Simulation summary

crystal, symmetry, case, experiment, theory, remark, result
PbCl2-type calcium fluoride, -, -, CaF2 (Fm-3m): volume 13.59 Å³/atom (diffraction), rev-vdW-DF2, -, volume 12.4 Å^3/atom
YAuIn2, "Cmcm, no. 63", (021) face, -, DFT-r2SCAN, -, surface energy 0.82 J/m^2
Li3Ni7P4, C2/m, -, -, DFT-r2SCAN, -, ρ_ph(300 K) along the most conductive axis 30.60 μΩ-cm
Zn2TaN3, "Cmc21, no. 36", -, "Zn2TaN3 (alloy, P63mc): band gap 2.4 eV (film, UV-Vis absorption)", DD-r2SCANH with spin-orbit coupling, -, theoretical bandgap 3.74 eV
Y6Mg5Sn, Cmmm, -, -, "the bands' velocities (r2SCAN, with PBEsol's spin-orbit correction)", -, "Drude plasma frequency from r2SCAN, SOC-corrected where applicable 2.70 eV"
Al8GeO14, "Pmc21, no. 26", -, -, DFT-r2SCAN, -, shear modulus G 74 GPa; tensile modulus 188 GPa
HfCrB4, P6/mmm, -, -, DFT-r2SCAN, -, formation enthalpy -0.69 eV atom⁻¹
Fe2NiB, "I-4, no. 82", (100) face, -, DFT-r2SCAN, -, surface energy 2.71 J/m^2
Sc2Mg2Zn, "I4/mmm, no. 139", -, -, r2SCAN+rVV10, -, bulk modulus B 57 GPa
K2MnCr2S6, "Cm, no. 8", (001) face, -, DFT-r2SCAN, may be polar, surface energy 0.95 J/m^2
BeZnSi2As4, "I-4, no. 82", -, -, r2SCANh, -, formation enthalpy -0.30 eV atom⁻¹
KBaGa, Cmcm, (010) surface, -, DFT-r2SCAN, -, surface energy 0.10 J/m^2